crystal  space group  case  theory  theoretical min. direct gap [eV]  experiment
α-quartz SiO2  -  uniaxial strain ∥ [0001]: +2.4%  HSE06@PBE  7.897  unstrained SiO2 (P42/mnm): optical gap = 8.75 eV (single crystal, 290 K, optical absorption threshold)
wurtzite ZnSe  P63mc  -  PBE0@PBE  3.207  band gap = 2.79 eV (single crystal, 295 K, photoconductivity maximum)
B1 LiBr  -  at 15 GPa  GW (G0W0 from PBE)  8.167  LiBr (rock salt, Fm-3m) at ambient pressure: band gap = 7.6 eV (mostly low-temperature values)
matlockite-type CaFCl  -  at 4 GPa  r2SCAN0  8.246  -
Sc2InN3  I4/mmm  -  LDA  0.407  -
B1 CaS  -  under biaxial strain of +0.8% in the (001) plane  HSE06@PBE  4.415  unstrained CaS (Fm-3m): smallest direct gap = 5.3 eV
beryllium carbide (Be2C)  Fm-3m  biaxially strained by +1.6% in the (001) plane, cell otherwise fixed  HSE06@PBE  4.785  -
InAl2SbAs2  I-4m2  -  PBE  0.543  -
TlInS2-III  P63/mmc  -  HSE06@PBE  1.891  TlInS2 (layered, C2/c): smallest direct gap = 2.58 eV (10 K, absorption and reflection spectroscopy)
wurtzite AlN  P63mc  uniaxial strain ∥ [11-20]: -0.75%  TPSS  4.199  unstrained AlN (P63mc): band gap = 6.02 eV (298 K, direct)
GaAl2NP2  P3m1  -  HSE06@PBE  0.840  -
Si2GeSn  P-4m2  -1.5% biaxial strain in the (001) plane  B3PW91  1.433  -